Computed values

Calculations on monoclinic Sn2GeF8 [No. 12] with r²SCAN+rVV10 yield a dE_g/dP of -135 meV/GPa, a theoretical bandgap volume deformation potential αV of 2.90 eV, a theoretical direct-gap volume deformation potential aV of 2.23 eV and a bulk modulus of 21.4 GPa.

Calculations on Zr4VFe5 [P4/mmm] with r²SCAN yield a L* of 78, a redness (a*) of 1, a b* of 3 and a chroma C* of 4.

With r²SCAN, we obtain for SrZnGa2Al [I-4m2] an occupation n_3p per Al atom of 2.4 and an EF-referenced center of mass of the occupied Al 3p partial DOS of -3.59 eV.

Calculations on monoclinic potassium hexachlorotellurate(IV) with r²SCAN+rVV10 yield an electron effective mass along the b axis of 0.76 m_e, an effective mass mn* for electrons 24° away from [101] of 0.93 m_e and an effective mass mn* for electrons 11° away from [10−1] of 1.6 m_e.

Calculations on rhombohedral Ce2SnAt2 [No. 166] with r²SCAN+rVV10 yield a Ce–Sn nearest-neighbor distance of 3.19 Å and a Ce–At nearest-neighbor distance of 3.37 Å.

Calculations on hexagonal Zr6CuGa2 intermetallic [No. 189] with r²SCAN yield a Vzz at the Cu nucleus of 7.16 ×10²¹ V/m², an asymmetry parameter η of the Cu EFG tensor of 0.00, a Cu quadrupolar coupling constant CQ (absolute value) of 38.1 MHz, a highest-frequency Cu NQR line of 19.0 MHz, a Vzz at the Ga nucleus of 9.51 ×10²¹ V/m² and an asymmetry parameter η of the Ga EFG tensor of 0.00.

With r²SCAN, we obtain for monoclinic LaP2 (lanthanum diphosphide) [No. 9] an electron effective mass of 0.64 m_e.

With r²SCAN, we obtain for tetragonal Y2CoCdC (yttrium cobalt cadmium carbide) [No. 123] a net magnetization of 0.00 μB per atom.

Calculations on triclinic HgAl2Te3Se [No. 1] with HSE yield a theoretical band gap Eg of 1.98 eV.

Calculations on SnGe2Br6 [P-3m1] with r²SCAN+rVV10 yield a density of states effective mass for electrons of 0.62 m_e, a 300 K effective density of conduction-band states NC of 1.2e+19 per cm³, an energy difference between the first and second conduction bands of 0.06 eV, an effective mass of holes of 5.5 m_e, an effective hole mass for density of states calculations of 9.5 m_e and an effective valence band density of states (300 K) of 7.4e+20 per cm³.

Calculations on Eu3(BH4)3(BO3) [Cmc21] with r²SCAN yield a saturation magnetization of 1.03 T.

With r²SCAN, we obtain for LaNi4Sn12 [Im-3] an occupation n_5d per La atom of 2.3, an EF-referenced center of mass of the occupied La 5d partial DOS of -2.55 eV, an occupation n_4f per La atom of 0.2, an EF-referenced center of mass of the occupied La 4f partial DOS of -1.29 eV, an occupation n_3d per Ni atom of 8.9 and an EF-referenced center of mass of the occupied Ni 3d partial DOS of -2.09 eV.

Calculations on monoclinic Sc2VO5 (scandium vanadium oxide) [No. 5] with HSE yield a theoretical smallest direct gap of 2.17 eV.

When Ba2GeS4 (Pnma) is measured, the volume is 26.92 Å³/atom (diffraction). Calculations on Ba2GeS4 [Ama2] with r²SCAN+rVV10 yield a V/N of 28.6 Å³ per atom.

Calculations on rhombohedral Ba2Pt6InAs (barium platinum indium arsenide) [No. 166] with r²SCAN yield a spectral reflectance R(λ) at 450 nm of 51 %, a spectral reflectance R(λ) at 550 nm of 48 %, a spectral reflectance R(λ) at 633 nm of 50 % and a spectral reflectance R(λ) at 650 nm of 51 %.

Calculations on monoclinic Ac4Ti4O11 (actinium titanium oxide) [No. 6] with r²SCAN+U yield a heat of formation of -3.41 eV per atom.

Calculations on trigonal KTlTeCl6 [No. 163] with r²SCAN+rVV10 yield a theoretical lowest direct energy gap with spin–orbit effects of 2.06 eV.

Calculations on trigonal Rb2GdTbS4 (rubidium gadolinium terbium sulfide) [No. 164] with r²SCAN+rVV10 yield a heat of formation of -2.16 eV per atom.

With r²SCAN, we obtain for spinel cobalt(II,III) sulfide a bulk-to-shear modulus ratio of 1.65, a longitudinal sound velocity of 6.34 km/s, a transverse wave speed cT of 3.67 km/s, a Debye velocity of 4.08 km/s, a Debye temperature (ΘD) of 491 K and a κL,min of 1.2 W/(m·K).

Calculations on monoclinic Ba3Ga2 intermetallic [No. 15] with r²SCAN yield a spectral reflectance R(λ) at 450 nm of 44 %, a spectral reflectance R(λ) at 550 nm of 47 %, a spectral reflectance R(λ) at 633 nm of 49 % and a spectral reflectance R(λ) at 650 nm of 49 %.

Calculations on monoclinic Al(SO4)F [No. 15] with r²SCAN yield a G of 52.3 GPa, an E of 132 GPa, a negative ratio of transverse to axial strain of 0.26, a density of 3.08 g cm⁻³, a bulk modulus of 90.2 GPa and an elastic anisotropy index Aᵁ of 1.3.

With r²SCAN+rVV10, we obtain for Na2ScGaBr6 [R3] a hull distance of 64 meV atom⁻¹, a cohesive energy per atom of 3.41 eV per atom and a density of 3.60 g cm⁻³.

With r²SCAN, we obtain for orthorhombic Sr2Pt2ZnAl intermetallic [No. 72] an imaginary part of the dielectric constant due to interband transitions at 3 eV of 9.0 and an imaginary part of the dielectric constant due to interband transitions at 5 eV of 3.7.

With r²SCAN+rVV10, we obtain for triclinic C14H13N3O4S [No. 2] an effective mass of holes in a direction inclined at 2° to [110] of 2.1 m_e, a hole effective mass at 4 degrees from the direction perpendicular to the ab plane of 7.3 m_e and a hole effective mass at 22 degrees from the crystallographic a direction of 30 m_e.